First-principles data

## PdSn (P63/mmc)
DFT-r2SCAN results
formation energy per atom: -0.5 eV/atom

## Cu2Nb3S6 (Cm)
DFT-r2SCAN results
density: 5.12 g cm⁻³
cohesive energy: 5.16 eV/atom
electronic density of states at the Fermi level N(E_F): 0.266 per eV per atom

## K2PtAs2 (Cmcm)
mBJ results
calculated Tran–Blaha modified Becke–Johnson (TB-mBJ) electronic band gap: 0.54 eV

## LiNiVF7 (C2)
r2SCAN+U results
total magnetic moment per atom: 0.0 μB/atom

## ScSbTe (P4/nmm), no spin
DFT-r2SCAN results
rigidity modulus: 32 GPa
Young's modulus: 84 GPa

## copper aluminum disulfide (CuAlS2) (P-4m2)
DFT-r2SCAN results
volume: 18 Å^3/atom
lab value: CuAlS2 (I-42d): volume 18.38 Å³/atom (diffraction)

## manganese aluminate spinel, double counting: following, kelvin: 600
PBEsol+DMFT at 600 K, paramagnetic results
PM-phase electronic gap within DMFT: 5.0 eV
DMFT long-time local moment along one axis in the paramagnetic state, maximum over sites: 4.8 Bohr magnetons
maximum root-mean-square z component of the instantaneous local moment in DMFT: 4.85 Bohr magnetons

## CsFeCrTe3 (Cmcm)
r2SCAN+rVV10 results
remark: the magnetic order is undecided
site magnetic moment (max.): 3.39 Bohr magnetons
μ_0M: 0.00 T
spin polarization ratio at the Fermi energy (absolute value): 0.0 %

## Ni8H (Fm-3m)
DFT-r2SCAN results
site magnetic moment (max.): 0.86 Bohr magnetons
μ_0M: 0.73 T
spin polarization ratio at the Fermi energy (absolute value): 79 %
energy gain of the FM state over the most stable alternative spin configuration: 91 meV per magnetic atom

## strontium subnitride (Sr2N) (P-3m1)
r2SCAN+rVV10 results
density: 3.57 g cm⁻³
E_compound − E_competing phases: -91 meV/atom
cohesive energy: 3.62 eV/atom
electronic density of states at the Fermi level N(E_F): 0.28 per eV per atom
lab value: Sr2N (R-3m): density 3.547 g/cm³ (X-ray)

## Sm3Fe4ThO12 (Pm)
DFT-HSE06 results
volume: 12 Å^3/atom

## V5IrBe2 (P-4m2)
DFT-r2SCAN results
site magnetic moment (max.): 0.49 Bohr magnetons
μ_0M: 0.13 T
spin polarization ratio at the Fermi energy (absolute value): 13 %
energy gain of the FM state over the most stable alternative spin configuration: 12 meV per magnetic atom

## (HCl)(AsCl4)(Cl2)Cl (P-1)
r2SCAN+rVV10 results
density: 2.26 g cm⁻³
cohesive energy: 2.13 eV/atom

## LuPdB (P63/mmc)
DFT-r2SCAN results
total magnetic moment per atom: 0.1 μB/atom

## LiVF3 (Pmn21)
r2SCAN+U results
calculated band gap: 2.9 eV

## KCuMnSe2 (Cccm)
r2SCAN+rVV10 results
formation energy per atom: -0.9 eV/atom

## LaMnSiF (P4/nmm)
r2SCAN+rVV10 results
density: 5.55 g cm⁻³
cohesive energy: 5.28 eV/atom
electronic density of states at the Fermi level N(E_F): 0.089 per eV per atom

## Li3Tl (Pm-3m)
DFT-r2SCAN results
density: 4.91 g cm⁻³
cohesive energy: 1.92 eV/atom
electronic density of states at the Fermi level N(E_F): 0.40 per eV per atom

## YFeBr (P-3m1)
r2SCAN+rVV10 results
volume: 24 Å^3/atom

## Ac2NiTcO6 (P21/c)
r2SCAN+U results
calculated band gap: 1.4 eV

## Ag6Te (P4/mmm)
r2SCAN+rVV10 results
B_0: 81 GPa

## YRh2 (Fd-3m), (111) surface
DFT-r2SCAN results
specific surface energy: 1.9 J m-2

## sodium carbide (Na2C2) (I4/mmm)
DFT-r2SCAN results
volume: 19 Å^3/atom
lab value: Na2C2 (I41/acd): volume 17.13 Å³/atom (diffraction)

## Na2Li3AuS3 (C2/m)
DFT-r2SCAN results
electronic dielectric permittivity ε_el (r2SCAN meta-GGA): 4.19